DFT results

LiSc2NbN4 (Fmm2) by r2SCAN -> volume 10.9 Å³/atom
rhombohedral calcium yttrium bismuth oxide CaY2BiO6 (R3, rhombohedral) by r2SCAN -> volume 14.8 Å³/atom
hexagonal vanadium(III) orthophosphate (VPO4) (P6_3mc, hexagonal) by r2SCAN+U -> volume 20.1 Å³/atom [experimental value: VPO4 (Cmcm): volume 10.65 Å³/atom (diffraction)]
orthorhombic Y-Co-Ga compound YCo5Ga7 (Imm2, orthorhombic) by r2SCAN -> volume 13.9 Å³/atom
Ta3W (Cmmm) by r2SCAN -> volume 17.4 Å³/atom
LiMgPdSn-type MnFeCoGe by r2SCAN -> volume 11.4 Å³/atom
orthorhombic Sc-Mg-Hf compound Sc2Mg3Hf2 (Cmmm, orthorhombic) by r2SCAN -> volume 23.4 Å³/atom
Sr6Si2NBr (Fm-3m) by r2SCAN+rVV10 -> volume 31.1 Å³/atom
hexagonal Ca-Pd-Al compound Ca2PdAl3 (P6_3/mmc, hexagonal) by r2SCAN -> volume 20.1 Å³/atom
monoclinic Rb3Y2SbTe6 (C2/m, monoclinic) by r2SCAN+rVV10 -> volume 36.9 Å³/atom
monoclinic sodium protactinium neptunium selenide Na2PaNp2Se6 (C2/m, monoclinic) by r2SCAN+rVV10 -> volume 28.7 Å³/atom
monoclinic chromium titanium selenide CrTi4Se8 (C2/m, monoclinic) by r2SCAN -> volume 21.1 Å³/atom
KTP-type KSnO(PO4) by r2SCAN -> volume 14.6 Å³/atom
triclinic Mg-Mn-Pd compound MgMn3Pd6 (P-1, triclinic) by r2SCAN -> volume 15.0 Å³/atom
hexagonal La-Ag compound La5Ag3 (P6_3/mcm, hexagonal) by r2SCAN -> volume 30.9 Å³/atom
Sc2NiAg (P4/mmm) by r2SCAN -> volume 17.7 Å³/atom